| compound | space group | system | method | remark | result | experiment |
|---|---|---|---|---|---|---|
| V2Mo3O12 | Pca21 | - | r²SCAN+U | - | formation energy -2.11 eV per atom | - |
| ordered Hg<sub>0.25</sub>Cd<sub>0.75</sub>Te(100) | P-43m, cubic | - | r²SCAN+rVV10 | - | surface energy 0.34 J/m² | - |
| CoPd<sub>2</sub> | I4/mmm, tetragonal | - | r2SCAN | - | formation energy -0.02 eV per atom | - |
| Ti<sub>5</sub>Rh<sub>8</sub>Ga<sub>3</sub> | Cm, monoclinic | - | r2SCAN | the magnetic order is undecided | largest atomic moment 0.19 μB; magnetisation 0.00 T; size of the spin polarisation at Fermi level 0.00 %; lead of parallel spins over the best other order -3.3 meV per magnetic atom | - |
| Sc2TaAlC2 | P63/mmc | - | r2SCAN | - | computed band gap 0.00 eV | - |
| HfIrZn | Cmcm | - | r2SCAN | - | shear modulus 79 GPa; Young's modulus 206 GPa | - |
| La2AlRhO6 | P21/c | (211) surface | r2SCAN | - | surface energy 1.49 J/m² | - |
| ErAgSn | P6<sub>3</sub>mc, hexagonal | - | r2SCAN | - | shear modulus 46 GPa; Young's modulus 116 GPa | - |
| ordered In<sub>0.25</sub>Ga<sub>0.75</sub>N | I-42m, tetragonal | - | DD-r²SCANH with spin-orbit coupling | - | excess of the least direct gap over the band gap by DD-r2SCANH 0.00 eV | - |
| ZrTiNbO<sub>6</sub> | P2<sub>1</sub>/c, monoclinic | - | r2SCAN | the magnetic order is undecided | net magnetic moment 0.11 μB per atom | - |
| Cd3As2S8 | P-4n2 | - | HSE06+D3 | - | net magnetic moment 0.00 μB per atom | - |
| CaF2-type CoSi<sub>2</sub> | - | - | PBEsol | - | volume 12.5 Å³ per atom | volume = 12.87 Å³/atom (diffraction) |